Computed values

compound & symmetry & system & method & remark & result & expt. \\
\hline
PtMoSe4 & P2/m & - & r2SCAN+rVV10 & - & ΔHf -0.33 eV atom⁻¹ & - \\
O7 Sc1 Si2 Y1 & C2/c, #15 & ordered, space group C2, 33% unlike pairs & PBE & doubtful: it includes the strain energy of another functional's geometry & relative energy vs. the C2 ordering with 100% heteroatomic pairs 19.83 meV per atom & - \\
NiAs-type CrTe & P63/mmc & -3% biaxial strain in the (0001) plane & WC & - & density of electronic states g(E) within roughly 0.2 eV on either side of the Fermi level 0.740 states/eV per atom; avg. Fermi velocity vF 3.582 10⁵ m/s; spin polarization P close to the Fermi level 23.61 %; maximum local spin moment 3.075 Bohr magnetons & unstrained CrTe (NiAs type, P63/mmc): ordered moment 2.45 μB (for Cr) \\
C2 Ge2 Si3 Zr1 & R3m, #160 & under an applied pressure of 16 GPa & PBEsol & - & cell volume per atom 13.3 Å³/atom & - \\
ordered Mg0.2Hg0.2Cd0.6S & R3m, #160 & - & r2SCAN & doubtful: it includes the strain energy of another functional's geometry & ΔHf -0.84 eV atom⁻¹ & - \\
ordered Ta0.5Nb0.5Ru & P4/mmm, #123 & biaxial ε∥ = -1.5%, (100) plane & PBEsol & - & density of electronic states g(E) within roughly 0.2 eV on either side of the Fermi level 0.916 states/eV per atom; average in-plane normal stress (+ tensile, − compressive) -6.071 GPa & - \\
In2GaAs3 & I-4m2 & - & revPBE+D3 & - & bulk modulus K 57 GPa & - \\
cubic SrZrO3 & - & - & RPBE & - & bulk modulus K 140 GPa & SrZrO3 (Pnma): bulk modulus 157 GPa (powder, quoted from McKnight et al. and Knight and Bull) \\
Ba3 Nb2 O9 Sr1 & P6_3/mmc, #194 & -0.75% [1-100] uniaxial strain & PBEsol & - & reciprocal of the direction-averaged inverse hole effective mass 2.342 m_0; strain energy 0.401 meV per atom; uniaxial normal stress (compression negative) -0.932 GPa & - \\
Ge4SeS3 & Pm-3m & - & PBE & - & cell volume per atom 20.8 Å³/atom & - \\
HfMoN2 & P-6m2 & at 10 GPa & PBEsol & - & cell volume per atom 10.4 Å³/atom & - \\
marcasite-type RuSb2 & Pnnm, #58 & - & PBEsol & - & cell volume per atom 21.0 Å³/atom & volume 21.05 Å³/atom (diffraction) \\
Ge3 N4 & I-43d, #220 & - & r2SCAN & - & average ε∞ 5.346 & - \\
Mn3 Na1 Ni1 O8 & Cm, #8 & - & PBE+U & - & ΔHf -1.60 eV atom⁻¹ & - \\
Pt1 Rb2 S2 & Immm, #71 & biaxial ε∥ = -3%, (001) plane & HSE06@PBE & - & computed electronic band gap 2.34 eV & - \\
ordered W0.75Mo0.25O3 & R-3, #148 & biaxial ε∥ = +2%, (11-20) plane & PBE & - & average in-plane normal stress (+ tensile, − compressive) 7.648 GPa & - \\